DFT results

Experimentally, AgF (Fm-3m) has a band gap of 2.8 eV.
Task: estimate the hybrid DFT (HSE06) result for AgF (P63/mmc).
Answer: calculated maximum gap around the Fermi energy 1.498 eV and calculated highest occupied to lowest unoccupied eigenvalue gap 1.498 eV

Q: What does LAK give for trigonal Rb$_3$K$_3$Cd$_6$AsP$_5$ (P31m) (remark: doubtful: it includes the strain energy of another functional's geometry)?
A: The RbKCd$_2$P$_2$–RbKCd$_2$As$_2$ mixing energy (P$\bar{3}$m1 endmembers as reference) is 1.013 meV/atom.

Task: estimate the DFT (r2SCAN) result for Sc2SeS (R3m).
Answer: a-axis length 3.685 Å, unit-cell edge length c 19.40 Å, theoretical density 4.388 g/cc, ⟨d$_{NN}$⟩ 2.609 Å and shortest nearest-neighbor distance 2.541 Å

Experimentally, Sr2InTaO6 (P21/c) has a band gap of 3.84 eV (powder, diffuse reflectance).
Q: What does evGW0@r²SCAN give for monoclinic Sr$_2$InTaO$_6$ (C2/m)?
A: The calculated maximum gap around the Fermi energy is 6.232 eV and the calculated highest occupied to lowest unoccupied eigenvalue gap is 6.232 eV.

Task: estimate the N12 result for Re substituting for Mg in Mg2PN3 (Cmc21) (1 in 16).
Answer: net magnetic moment of the simulation cell (spin only) 3 μ_B

Task: estimate the DFT (r2SCAN) result for the (110) facet of tetragonal Sc$_5$IrZn$_4$ (P4/mmm) (9.3 Å thin film).
Answer: specific surface energy 1.46 J/m²

Q: What does DFT (PBEsol) give for the (11$\bar{2}$0) facet of rhombohedral La$_2$RuAlO$_6$ (R$\bar{3}$) (5.5 Å thin film)?
A: The VBM depth below vacuum is 4.71 eV.

Q: What does DFT (PBEsol) give for trigonal Cr$_2$NbMoN$_4$ (P3m1)?
A: The enthalpy of formation is -0.75 eV atom⁻¹.

Task: estimate the hybrid DFT (HSE06) result for the (001) facet of orthorhombic Ba$_2$LaO$_3$ (Immm) (11.5 Å thin film).
Answer: electronic DOS in a window of about ±0.2 eV centered on the Fermi energy 0.269 states/eV per atom

Task: estimate the TM result for a neutral missing silicon atom (4-fold site) in tetragonal Ca$_2$TaIr$_4$Si$_3$ (P$\bar{4}$m2) (30-atom cell, μ$_i$ = μ$_i$(pure element)) (remark: doubtful: it includes the strain energy of another functional's geometry).
Answer: defect formation enthalpy ΔH$_f$ 3.32 eV

Task: estimate the hybrid DFT (HSE06) result for a neutral missing bismuth atom in tetragonal Ca$_2$GaBi$_4$ (I4/mmm) (28-atom cell, μ$_i$ = μ$_i$(pure element)) (remark: doubtful: it includes the strain energy of another functional's geometry).
Answer: defect formation enthalpy ΔH$_f$ 0.65 eV

Task: estimate the TM result for the (10$\bar{1}$0) facet of rhombohedral NiAuSn$_6$ (R$\bar{3}$) (3.7 Å thin film) (remark: doubtful).
Answer: electronic DOS in a window of about ±0.2 eV centered on the Fermi energy 0.400 states/eV per atom

Q: What does DFT (r2SCAN) give for cubic Mn$_8$CoNi$_3$Al$_4$ (P$\bar{4}$3m)?
A: The magnetic moment is 1.88 μB/atom.

Q: What does BEEF-vdW give for rhombohedral Co$_3$Ni$_3$Cu (R3m) (remark: doubtful: it includes the strain energy of another functional's geometry)?
A: The enthalpy of formation is 0.05 eV atom⁻¹.

Task: estimate the N12 result for YInSe3 (P3m1).
Answer: calculated maximum gap around the Fermi energy 0.594 eV and calculated highest occupied to lowest unoccupied eigenvalue gap 0.594 eV

Q: What does hybrid DFT (HSE06) give for tetragonal TiNb$_4$ (I4/m)?
A: The atomic volume is 17.7 Å^3/atom.